Simulation summary

LDA (VWN) predicts that UAu4Al [F-43m] has a net magnetic moment of 0.47 μB/atom.
DFT (LDA) predicts that CoCu [R-3m, No. 166] (at 10 GPa) has a net magnetic moment of 0.77 μB/atom.
DFT-PBEsol predicts that Cd2WVN4 [P-6m2, No. 187] has a net magnetic moment of 0.05 μB/atom.
rVV10 predicts that NpNi2 [Fd-3m, No. 227] has a net magnetic moment of 1.30 μB/atom. Experimentally, it has a saturation moment per atom of 0.333 μB (cubic Laves phase (MgCu2 type), magnetization).
r2SCAN+rVV10 gives Mo3VS8 [P-6m2, No. 187] (at 3 GPa) a net magnetic moment of 0.08 μB/atom.
DFT (LDA) gives FePdSe4 [C2/m, No. 12] (spins up-up-down) a net magnetic moment of 0.06 μB/atom.
vdW-DF predicts that CoAu2Pd [P4/mmm, No. 123] has a net magnetic moment of 0.49 μB/atom.
BEEF-vdW predicts that Sr2HfIrO6 [C2/m, No. 12] has a net magnetic moment of 0.10 μB/atom.
DFT (r2SCAN) predicts that LaMn7O12 [Im-3, No. 204] (at 6 GPa) has a net magnetic moment of 1.40 μB/atom. Experiment gives LaMn7O12 (C2/m) a net moment of 0.2 μB/atom (a remanent moment, at a low temperature, by magnetisation measurements, on a polycrystal).
DFT-PBEsol predicts that RhCo2Cu2Al [Imm2] has a net magnetic moment of 0.49 μB/atom.
hybrid DFT (HSE06) predicts that Ca4RuO6 [R-3c, No. 167] has a net magnetic moment of 0.18 μB/atom.
DFT-PBEsol predicts that CeOF [P63/mmc] has a net magnetic moment of 0.33 μB/atom.
DFT (r2SCAN) predicts that K3NiO2 [P42/mnm, No. 136] (-3% biaxial strain in the (110) plane, other dimensions held) has a net magnetic moment of 0.17 μB/atom.
TM gives Fe3Co3Pd2 [P4mm] a net magnetic moment of 1.78 μB/atom.
DFT-PBEsol predicts that Fe5Al [C2/m, No. 12] (spins ferromagnetic) has a net magnetic moment of 1.62 μB/atom.
PBEsol+SOC predicts that Ru2Ir9Co [P4/mmm, No. 123] (at 4.5 GPa) has a net magnetic moment of 0.06 μB/atom.
AM05 predicts that RbCr5S8 [C2/m, No. 12] has a net magnetic moment of 1.07 μB/atom.
rVV10+SOC gives Eu4PdCuZn2 [P-6m2] a net magnetic moment of 3.63 μB/atom.
hybrid DFT (HSE06) predicts that TmZnSn [P63/mmc] has a net magnetic moment of 0.34 μB/atom.
DFT-PBEsol gives CoTaMo4 [Cmmm, No. 65] (on the lattice of TiTaMo4) a net magnetic moment of 0.33 μB/atom.
DFT-PBEsol predicts that TiVO4 [Pmc21] (+1.5% biaxial strain in the (001) plane, other dimensions held) has a net magnetic moment of 0.17 μB/atom.
r2SCAN+SOC gives Ti3Ru [Fm-3m] a net magnetic moment of 0.72 μB/atom.
DFT-PBEsol gives Fe5Mn3 [I4/mmm, No. 139] a net magnetic moment of 1.62 μB/atom.
hybrid DFT (HSE06) gives NdAuIn3 [I4mm, No. 107] (on the lattice of NdCuIn3) a net magnetic moment of 0.62 μB/atom.